Simulation summary

Ca₇CdO₃₂Zr₁₂ [Cm] by DFT-r2SCAN → atomic volume 14.3 A^3/atom
antiperovskite CInSc₃ [Pm-3m], (310) slab by r²SCAN+rVV10 → specific surface energy 2.11 J m⁻²
Au₅Sn₂ [C2/c] by RPBE → OH adsorption energy (RPBE) 0.18 eV
SrSiO3 [Pm-3m] by r²SCAN+rVV10 → K0 234 GPa [experiment: bulk modulus = 211 GPa (diamond-anvil cell P-V data)]
NiPtSi [Pnma] by DFT-r2SCAN → ρ 12.27 g/cm³, E_coh 5.55 eV/atom, N(EF) 0.37 per eV per atom
AlBiS₃ [Ama2] by r²SCAN+rVV10 → formation energy from the elements -0.81 eV/atom
GePd₅ [C2/m] by DFT-r2SCAN → net magnetization 0.00 Bohr magnetons per atom
Cu₂GaSr [R-3m], (0001) slab by DFT-r2SCAN → work function φ 2.47 eV
Pb3ZrTi2O9 [Pmm2], Mn on Zr's site by r²SCAN, against HSE06's band edges → donor level below the CBM 3.15 eV, defect acceptor level above the valence band edge 1.72 eV, energy separation between the deepest defect level and the nearest band edge 1.67 eV, defect-related photoluminescence (PL) peak energy 0.61 eV, classical carrier capture barrier ΔEb 0.08 eV
AuHgLu₂ [Fm-3m] by DFT-r2SCAN → atomic volume 22.6 A^3/atom
Ti5Si3C [P63/mcm], (10-12) surface by DFT-PBEsol → work function φ 4.07 eV
Fe5Pt [Cmmm], (041) surface by DFT-r2SCAN → work function φ 4.13 eV
weberite-type La₃O₇Ta [Cmcm] by DFT-r2SCAN → ρ 7.14 g/cm³, energy relative to competing phases -52 meV/atom, E_coh 7.25 eV/atom
Al₅CuS₈ thiospinel by DFT-r2SCAN → ρ 3.06 g/cm³, energy relative to competing phases -11 meV/atom, E_coh 4.43 eV/atom [experiment: Cu0.5Al2.5S4 (alloy, spinel, Fd-3m): density = 3.06 g/cm³ (X-ray density)]
CsF₅Te [Pnma] by DFT-HSE06 → calculated lowest direct bandgap 6.36 eV, calculated SOC-corrected band gap 6.28 eV
Au₄Tm [I4/m] by DFT-r2SCAN → ρ 17.06 g/cm³, energy relative to competing phases -25 meV/atom, N(EF) 0.28 per eV per atom
LiCd2InS4 [I-42m], (102) surface by DFT-r2SCAN → ionisation energy 6.12 eV
Ga₂Ho₆Tl [Immm], (211) slab by DFT-r2SCAN → specific surface energy 1.24 J m⁻²
La2HfO5 [Pnma] by DFT-HSE06 → formation energy from the elements -3.61 eV/atom
Mg₂SnTm [P4/mmm] by r²SCAN+rVV10 → particle elongation (Gibbs–Wulff construction) 1, Wulff shape flatness 1.208, fraction of the Wulff shape covered by the predominant {hkl} family 23 %, Wulff-averaged surface energy 1.19 J m⁻², 5 nm particle formation energy -0.233 eV/atom, Wadell sphericity of the Wulff polyhedron 0.96
B₄Fe₂Mo [Immm] by DFT-r2SCAN → calculated VBM–CBM gap 0.00 eV
Bi₇Cl₄₀InK₁₆ [Cm] by HSEsol → net magnetization 0.00 Bohr magnetons per atom
CaHfN2 [R-3m] by r²SCANh → formation energy from the elements -1.82 eV/atom
Ca4MgO5 [I4] by DFT-r2SCAN → shear modulus of elasticity 82 GPa, elastic modulus (E) 199 GPa
N₅Sc₄Ti [I4/mmm], (001) slab by DFT-r2SCAN → r2SCAN-calculated energy of nondissociative adsorption of NH₃ -0.59 eV
BaF₁₂P₂ [P-4m2] by r²SCAN+rVV10 → atomic volume 14.7 A^3/atom
CoGaGe [P2₁/m] by DFT-r2SCAN → calculated VBM–CBM gap 0.00 eV
BFeLa [P4/nmm] by r²SCAN+rVV10 → maximum magnetic moment on an individual atom 1.84 μB, saturation magnetic polarisation Js 0.00 T, magnitude of the spin polarisation P at the Fermi energy 0.00 %, E(lowest non-FM order) − E(FM) -16 meV per magnetic atom
CsErFeSe₃ [Cmcm], (110) slab by DFT-r2SCAN → specific surface energy 0.41 J m⁻²
GeO₃Sr [P2₁/c] by DFT-r2SCAN → atomic volume 14.8 A^3/atom [experiment: GeO3Sr (C2/c): volume = 15.91 Å³/atom (293 K, diffraction)]
Sr3Co(CN)3 [P63/m] by DFT-r2SCAN → ρ 3.78 g/cm³, energy relative to competing phases -94 meV/atom, E_coh 5.47 eV/atom
TbZrO3Cl [C2/m], ion: H, by: interstitial, directions: 1 by r²SCAN (on a learned potential's structures, which DFT didn't relax again where its forces were small, with any size correction from that potential's own relaxations) → migration energy Em of H_i along the easiest route 1.085 eV